Computed values

Calculations on MgCdTe<sub>2</sub> (space group P-4m2) (uniaxial strain ∥ [001]: -1.6%) with HSE06@PBE yield a calculated E<sub>g</sub> of 2.1 eV.
Calculations on ZrTiPtSe6 (space group R3) (on the lattice of ZrSnPtSe6) with PW91 yield a calculated E<sub>g</sub> of 0.3 eV.
With HSE06, we obtain for InGaSb<sub>2</sub> (space group P3m1) (-3% strain along [11-20], no Poisson relaxation) (remark: doubtful: the step to a band edge, which was taken from another method's bands, may not hold here) a calculated E<sub>g</sub> of 0.0 eV. When unstrained Ga0.5In0.5Sb (alloy, F-43m) is measured, the band gap is 0.43 eV.
Calculations on Mo<sub>2</sub>SSe<sub>3</sub> (space group P3m1) with MS2 yield a calculated E<sub>g</sub> of 0.8 eV.
Calculations on InCuNiSn (space group Pmm2) with PBEsol yield a calculated E<sub>g</sub> of 0.0 eV.
With PBE, we obtain for ZnCdV<sub>2</sub>O<sub>7</sub> (space group C2) (33% unlike-species pairs, C2 ordering) (remark: doubtful) a calculated E<sub>g</sub> of 2.3 eV.
With AM05, we obtain for LiMg<sub>7</sub> (space group P-6m2) a calculated E<sub>g</sub> of 0.0 eV.
With PBE, we obtain for B<sub>2</sub>Al<sub>2</sub>P<sub>3</sub>As (space group Amm2) a calculated E<sub>g</sub> of 0.5 eV.
With HSEsol, we obtain for Cd<sub>4</sub>ZnSe<sub>5</sub> (space group I-4m2) (uniaxial strain ∥ [001]: +0.8%) a calculated E<sub>g</sub> of 1.5 eV.
Calculations on HfZrTiO6 (space group P3m1) with RPBE yield a calculated E<sub>g</sub> of 2.0 eV.
With WC, we obtain for a sheet of WMoTe4 (+1.2% biaxial strain in its plane) a calculated E<sub>g</sub> of 1.0 eV.
With HSE06@PBE, we obtain for Ba<sub>2</sub>ZrSnO<sub>6</sub> (space group P4/mmm) (uniaxial strain ∥ [100]: +1%) a calculated E<sub>g</sub> of 3.9 eV. When unstrained BaZr0.5Sn0.5O3 (alloy, Pm-3m) is measured, the band gap is 4.2 eV (UV-vis diffuse reflectance at room temperature).